DFT results

Calculations on Mg1 Te4 Zn3 [#121] with HSE06@PBE yield a computed band gap of 2.33 eV. In experiments on Mg1 Te4 Zn3 (alloy, F-43m), the band gap is 2.4 eV (UV-vis-NIR transmittance).
With PBE0@PBE, we obtain for a 2D sheet of S1 Se1 W1 a computed band gap of 2.90 eV.
Calculations on CdI2-type hafnium diselenide with HSE06 yield a computed band gap of 0.93 eV. In the lab, it shows a band gap of 1.1 eV.
Calculations on Pb2TeSeO6 [Pm] (-1% uniaxial strain along [010]) with PBE0@PBE yield a computed band gap of 4.25 eV.
Calculations on SnSb [P4/mmm] (+1.5% uniaxial strain along [110]) with PBEsol yield a computed band gap of 0.00 eV. When unstrained SnSb (phase not stated) is measured, the band gap is 0 eV (a metal, no gap).
Calculations on Pb5 S5 Se2 Sn2 [#160] with PBE yield a computed band gap of 0.16 eV.
With PBE0, we obtain for zinc-blende gallium antimonide a computed band gap of 0.92 eV. In the lab, GaSb (F-43m) shows a band gap of 0.7 eV (ZnS type, 298 K).
Calculations on Ge1 Hf3 N8 Sn4 [#6] (+1% biaxial strain in the (100) plane, other dimensions held) with PBE yield a computed band gap of 1.37 eV.
Calculations on a 2D sheet of Mo1 S1 Se1 (-2% biaxial strain in its plane) with r2SCAN yield a computed band gap of 1.76 eV.
Calculations on In1 Sb1 Te2 [#140] with PBEsol yield a computed band gap of 0.00 eV.
With r2SCAN, we obtain for Ba3SrH6N2Se12 [P-6] (at 4 GPa) (remark: doubtful: the gap is so narrow that the bands may be crossed or inverted) a computed band gap of 0.05 eV.
Calculations on As2 Ca2 Zn1 [#139] with HSE06@PBE yield a computed band gap of 0.81 eV.
With LDA, we obtain for In [Pm-3m] a computed band gap of 0.00 eV. In experiments on In (I4/mmm), the band gap is 0 eV (a metal, no gap).
Calculations on Se2SiO6 [P21/c] with PW91 yield a computed band gap of 4.26 eV.
Calculations on Sb4SeTe5 [P1] (+1% biaxial strain in the (100) plane) with r2SCAN+D3(BJ) yield a computed band gap of 0.30 eV.
With HSE06, we obtain for Br3 Hg1 K1 [#161] a computed band gap of 1.07 eV.
Calculations on Cl4 Co1 Li2 [#65] (+1.6% uniaxial strain along [100]) with PBE0 yield a computed band gap of 4.12 eV.
Calculations on GeS2 [P42/nmc] (-4.5% biaxial strain in the (001) plane, other dimensions held) with MS2 yield a computed band gap of 1.87 eV. Measurements on unstrained GeS2 (phase not stated) find a band gap of 3.4 eV.
Calculations on Ge6 Si5 Sn1 [#156] (-3% biaxial strain in the (0001) plane) with HSE06 yield a computed band gap of 0.00 eV.
With HSEsol, we obtain for a 2D sheet of Pt2 S3 Se3 Ti1 (on the lattice of SnPt2Se3S3) a computed band gap of 0.37 eV.
Calculations on Ag1 Co2 Cu1 [#8] with BLYP yield a computed band gap of 0.00 eV.
With r2SCAN, we obtain for As3 Ga1 In2 [#44] a computed band gap of 0.43 eV.
Calculations on Fe2 O14 P4 Sr1 [#2] with vdW-DF-cx (remark: not the ground state) yield a computed band gap of 0.43 eV.
With HSE06@PBE, we obtain for Al5 B1 N5 P1 [#156] a computed band gap of 2.36 eV.